As measured, unstrained Fe3N (P6322) has an ordered moment of 2.2 μB (powder, for Fe, 4.2 K, time-of-flight neutron diffraction). We ran DFT-PBEsol on epsilon-Fe3N ((11-20) biaxial strain, ε = -2%) and found that its DOS within ~0.2 eV of EF is 0.892 states/eV per atom, its spin polarisation of the electronic states near the Fermi level is -32.72 %, its maximum site-projected spin moment is 1.937 μB and its average in-plane stress (σxx + σyy)/2 (tensile > 0) is -7.826 GPa.
We ran optB88-vdW on TiMoSe2Te2 in P-6m2 and found that its formation energy per atom is -0.56 eV/atom.
When Ga1 In1 N2 in P4/mmm is calculated with revPBE, the average volume per atom is 11.9 Å³ per atom.
We ran vdW-DF-C09 on Ag5 O6 Pb2 in P-31m (uniaxial [0001] strain of -1.2%) and found that its DOS within ~0.4 eV of EF is 0.122 states/eV per atom, its E(ε) − E(0) is 0.823 meV per atom and its σ (uniaxial, tension positive) is -1.443 GPa.
We ran PET-MAD-S 1.6 (machine-learned potential) on As2 Mg1 Na2 Zn1 in P-4m2 ((001) biaxial strain, ε = -2%) and found that its E(ε) − E(0) is 5.010 meV per atom and its average in-plane stress (σxx + σyy)/2 (tensile > 0) is -1.971 GPa.
We ran WC on Co1 Ti1 in Pm-3m (under an applied pressure of 12 GPa) and found that its DOS within ~0.2 eV of EF is 1.163 states/eV per atom, its ⟨vF⟩ is 3.392 10⁵ m/s and its spin polarisation of the electronic states near the Fermi level is 1.56 %.
Experiment gives GaAs (F-43m) a band gap of 1.43 eV (zincblende). When zinc-blende GaAs in F-43m is calculated with PBEsol0, the calculated direct gap Eg,dir is 1.348 eV.
When Co1 Ni2 Pt1 Si4 in Pm is calculated with DFT-PBE, the a is 5.240 Å, the lattice constant b is 3.379 Å, the length of lattice vector c is 5.831 Å, the density ρ is 7.780 g cm⁻³, the average nearest-neighbour interatomic distance is 2.314 Å and the conventional unit cell angle β is 90.15 degrees.
We ran LDA+U on Ge1 O3 Ti1 in R-3 and found that its calculated band gap is 1.17 eV.
When Al1 Ba2 Co1 O5 in Imma is calculated with PBE+U, the calculated band gap on the k-point mesh, which may exceed the true gap (0 if below 0.1 eV) is 1.45 eV.
We ran LDA+SOC on S1 Se7 Ti3 W1 in P3m1 (cell parameters taken from WMo3SSe7) and found that its DOS within ~0.4 eV of EF is 0.480 states/eV per atom.
We ran HSE06@PBE on Ge1 Si15 in P3m1 (applied [0001]–[11-20] shear of +3.6%) and found that its calculated direct gap Eg,dir is 1.511 eV.
We ran GFN1-xTB (tight binding) on InGa5N6 in Cm (-2% biaxial strain in the (001) plane) and found that its average volume per atom is 13.3 Å³ per atom.
We ran PET-OMat-S (machine-learned potential) on Co3InSnS2 in R-3m (-1.5% biaxial strain in the (11-20) plane) and found that its average volume per atom is 15.4 Å³ per atom.
When rhombohedral KNbO3 (R3c starting geometry) is calculated with DFT-PBEsol, the energy relative to the R3m phase is 0.03 meV per atom.
When Al2 As1 B2 N3 in P3m1 (cell parameters taken from Al2B2N3P) is calculated with TPSS, the DOS within ~0.4 eV of EF is 0.098 states/eV per atom.
We ran DFT-r2SCAN on As2 In3 P1 in Cmc2_1 and found that its density ρ is 5.280 g cm⁻³, its average nearest-neighbour interatomic distance is 2.587 Å, its a is 12.79 Å, its lattice constant b is 7.382 Å, its length of lattice vector c is 7.001 Å and its mean distance between the indium site and the 4 closest atoms is 2.616 Å.
We ran DFT-r2SCAN on Ga1 S1 Se1 Tl1 in P4/mmm and found that its calculated band gap is 0.00 eV.
We ran PET-OMat-S+D3(BJ) (machine-learned potential) on BiSb3S2Te4 in R3m and found that its compression modulus is 36 GPa.
When nickeline (NiAs) in P63/mmc (at 7.5 GPa) is calculated with PET-OMat-S (machine-learned potential) (remark: without LO-TO splitting), the maximum zone-center phonon frequency (no LO-TO splitting) is 307 cm-1.
We ran PBE+D3(BJ) on O3 S3 W2 in Cmm2 (uniaxial [010] strain of +0.5%) and found that its distance from W to its farthest first-shell neighbor is 2.357 Å and its mean lateral strain ε_lat is -0.633 %.
When Rb2SrPbBr6 in P21/c (-1.2% uniaxial strain along [100]) is calculated with PET-OMat-S (machine-learned potential), the E(ε) − E(0) is 0.418 meV per atom and the σ (uniaxial, tension positive) is -0.279 GPa.
When AgGaSeTe in P3m1 (-0.8% uniaxial strain along [0001]) is calculated with DFT-PBEsol, the average volume per atom is 21.9 Å³ per atom.
When Bi1 Ge1 Sb1 Te4 in P2 ((001) biaxial strain, ε = -1.2%) is calculated with DFT-PBE, the E(ε) − E(0) is 1.434 meV per atom and the average in-plane stress (σxx + σyy)/2 (tensile > 0) is -0.526 GPa.